First-principles data

- BiSbSe3 (R3m), two-dimensional (2D) nanosheet, 3-layer: r2SCAN meta-GGA (remark: doubtful) E_vac − E_VBM 5.33 eV
- (0 1 0) Ta2O5 surface (Pmmn), 13.0-Å-thick slab: DFT-LDA E_vac − E_VBM 5.78 eV
- (0 1 0) GaAlSe3 surface (Cc), 10.3-Å-thick slab: DFT (PBE) E_vac − E_VBM 5.96 eV
- (0001) β-Si3N4 surface, 5.8-Å-thick slab: DFT (PBE) E_vac − E_VBM 6.17 eV
- monoclinic HfO2 (P21/c), (001) surface, 7.8 Å film: DFT (PBE) E_vac − E_VBM 7.21 eV
- (11-20) AgHf2N3 surface (R-3m), 9.8-Å-thick slab: DFT (PBE) E_vac − E_VBM 4.41 eV
- (11-20) wurtzite CdS surface (P63mc), 10.3-Å-thick slab: r2SCAN+rVV10 E_vac − E_VBM 6.34 eV [measured: CdS (P63mc): ionisation energy 7.26 eV (photoemission)]
- (0 0 1) SiGe surface (C2/c), 8.3-Å-thick slab passivated with hydrogen: DFT (PBE) E_vac − E_VBM 4.96 eV
- InGaSeTe (P3m1), two-dimensional (2D) nanosheet, 1-layer-thick film: r2SCAN meta-GGA (remark: doubtful) E_vac − E_VBM 5.66 eV
- (10-10) 2H-GaSb surface, 15.2-Å-thick slab: HSE06 hybrid DFT E_vac − E_VBM 4.82 eV [measured: GaSb (F-43m): ionisation energy 4.8 eV (photoemission threshold)]
- (1 0 0) Cd3Hg2Se5 surface (I-4m2), 6.5-Å-thick slab: DFT (PBEsol) E_vac − E_VBM 5.41 eV
- (1 1 0) Sb4Se3Te3 surface (P-1), 14.0-Å-thick slab: DFT (PBEsol) E_vac − E_VBM 4.86 eV